DFT results

We ran r²SCAN on CdTl4As4Se (space group R3m, No. 160) and found that its theoretical bandgap is 0.00 eV. We ran HSEsol on Zn5S3SeTe (space group Imm2) and found that its theoretical bandgap is 1.99 eV. We ran GGA-PBE on the (10-10) surface plane of HgSe (space group P3221, No. 154) (12.4 Å film) and found that its theoretical bandgap is 1.34 eV. As measured, bulk HgSe (F-43m) has a band gap of 0.0 eV (zero-gap material). We ran PBE+D3(BJ) on ordered W0.5Mo0.5O2 (space group Cm, No. 8) and found that its theoretical bandgap is 0.80 eV. We ran GGA-PBEsol on the (100) surface plane of ordered Sn0.5Ge0.5O2 (space group Cmmm, No. 65) (9.7 Å film) and found that its theoretical bandgap is 0.65 eV. We ran GGA-PBE on the (100) surface plane of ordered InP0.5As0.5 (space group Pmn21, No. 31) (4.3 Å film) and found that its theoretical bandgap is 1.69 eV. We ran PBE0@PBE on the (100) surface of ZrO2 (space group P42/nmc) (5.4 Å film) and found that its theoretical bandgap is 5.12 eV. In experiments on bulk ZrO2 (tetragonal, P42/nmc), the band gap is 5.8 eV. We ran HSE06@PBE on CaMgCl4 (space group C2/m, No. 12) and found that its theoretical bandgap is 6.51 eV. We ran GGA-PBEsol on ZrTiO4 (space group Pmn21) and found that its theoretical bandgap is 3.21 eV. As measured, ZrTiO4 (alloy, Pbcn) has a band gap of 3.65 eV (diffuse reflectance at room temperature). When the (010) surface plane of Al5InP3As3 (space group Cm, No. 8) (12.0 Å film) is calculated with LDA, the theoretical bandgap is 1.04 eV. We ran HSE06 on PbSb2O6-type SrSb2O6 (space group P-31m) and found that its theoretical bandgap is 4.35 eV. Experiment gives SrSb2O6 (P-31m) a band gap of 5.0 eV (powder, optical). We ran AM05 on NbWS3Se (space group Pmm2) and found that its theoretical bandgap is 0.00 eV. We ran PBEsol+D3(BJ) on ordered Cd0.5Hg0.5S (space group R3m, No. 160) (remark: doubtful: the gap is so narrow that the bands may be crossed or inverted) and found that its theoretical bandgap is 0.12 eV. When the (110) surface of TiVGe4 (space group F222) (6.4 Å film) is calculated with r²SCAN, the theoretical bandgap is 0.00 eV. When a sheet of Sn3S2Se4 (space group Cm) (2 layers) is calculated with PBE+D3(BJ), the theoretical bandgap is 0.70 eV. When a (111) film of Ag3In (about 10 Å thick) is calculated with GGA-PBEsol, the theoretical bandgap is 0.00 eV. When the (100) surface plane of ordered Ge0.5Si0.5O2 (space group P21, No. 4) (13.2 Å film) is calculated with HSE06@PBE, the theoretical bandgap is 2.85 eV. When the (111) surface plane of Au (space group Fm-3m, No. 225) (16.5 Å film) is calculated with r²SCAN+D3(BJ), the theoretical bandgap is 0.00 eV. Experimentally, bulk Au (Fm-3m) has a band gap of 0 eV (a metal, no gap). When PbCdSe2 (space group Pmn21, No. 31) is calculated with HSE06@PBE, the theoretical bandgap is 1.10 eV. When a sheet of NbWS4 (space group Pm) (2 layers) is calculated with GGA-PBE, the theoretical bandgap is 0.00 eV. We ran PBE+D3 on a sheet of BiSbSeTe2 (space group C2/m) (2 layers) and found that its theoretical bandgap is 0.51 eV. When the (11-20) surface plane of Al3Sb2As (space group P3m1, No. 156) (4.3 Å film) is calculated with HSE06@PBE, the theoretical bandgap is 2.24 eV. When Ge5Si (space group P3m1) is calculated with GGA-PBE (remark: doubtful: the gap is so narrow that the bands may be crossed or inverted), the theoretical bandgap is 0.07 eV. When Na2TaNbO6 (space group P4/m, No. 83) is calculated with r²SCAN0, the theoretical bandgap is 4.36 eV.